When Li2Fe2Cl7 (space group C2/m) is calculated with r2SCAN+U+rVV10, the mean atomic volume is 29.4 A^3/atom.
When In3SiF7 (space group Cm) is calculated with r2SCAN+rVV10, the mean atomic volume is 16.6 A^3/atom.
We ran r²SCAN on La5ZnIn4 (space group P4/mmm) and found that its mean atomic volume is 30.1 A^3/atom.
We ran r²SCAN on Zr6CoBi2 (space group P-62m) and found that its mean atomic volume is 22.1 A^3/atom.
When CuSe (space group F-43m) is calculated with r²SCAN, the mean atomic volume is 20.1 A^3/atom. In experiments on CuSe (P63/mmc), the volume is 19.31 Å³/atom (diffraction).
We ran r2SCAN+U+rVV10 on TiIBr (space group Pmn21) and found that its mean atomic volume is 31.1 A^3/atom.
When RbNaTiF6 (space group P312) is calculated with r²SCAN, the mean atomic volume is 17.8 A^3/atom.
We ran r²SCAN on Sr3Rh4Pb13 (space group Pm-3n) and found that its mean atomic volume is 26.5 A^3/atom. When it is measured, the volume is 25.40 Å³/atom (diffraction).
When Tl2Bi2US6 (space group C2/m) is calculated with r2SCAN+rVV10, the mean atomic volume is 28.8 A^3/atom.
We ran r²SCAN on La3YRu2 (space group C2/m) and found that its mean atomic volume is 28.8 A^3/atom.
When Y8Ge3AsS4 (space group R-3m) is calculated with r²SCAN, the mean atomic volume is 23.5 A^3/atom.
We ran r²SCAN on MgPdCuGe (space group F-43m) and found that its mean atomic volume is 14.6 A^3/atom.
We ran r²SCAN on La5Si2BO13 (space group Pm) and found that its mean atomic volume is 13.6 A^3/atom.
When BaMgGeS4 (space group Fdd2) is calculated with r2SCAN+rVV10, the mean atomic volume is 25.9 A^3/atom.
When CsSnI2Br perovskite (space group P4/mmm) is calculated with r2SCAN+rVV10, the mean atomic volume is 43.9 A^3/atom.
When (NH4)3Al2(PO4)3 (space group C2/c) is calculated with r²SCAN, the mean atomic volume is 8.8 A^3/atom. As measured, (NH4)3Al2(PO4)3 (C2/c) has a volume of 8.77 Å³/atom (293 K, diffraction).
We ran r²SCAN on DyCd3 (space group Cmcm) and found that its mean atomic volume is 23.1 A^3/atom.
When La2Ni5Si4 (space group Fmmm) is calculated with r²SCAN, the mean atomic volume is 15.9 A^3/atom.
We ran r2SCAN+U on CuMgAuO4 (space group Imma) and found that its mean atomic volume is 13.3 A^3/atom.
We ran r²SCAN on LaMgON (space group Pca21) and found that its mean atomic volume is 15.7 A^3/atom.
When Sm2Ru3Sn5 (space group I-43m) is calculated with r²SCAN, the mean atomic volume is 21.4 A^3/atom.
We ran r2SCAN+rVV10 on TlCuBr5 (space group C2/c) and found that its mean atomic volume is 32.0 A^3/atom.
We ran r2SCAN+rVV10 on C15H17IO3 (space group P-1) and found that its mean atomic volume is 9.3 A^3/atom.
We ran r2SCAN+U on NiSb3(PO4)6 (space group R3) and found that its mean atomic volume is 12.9 A^3/atom.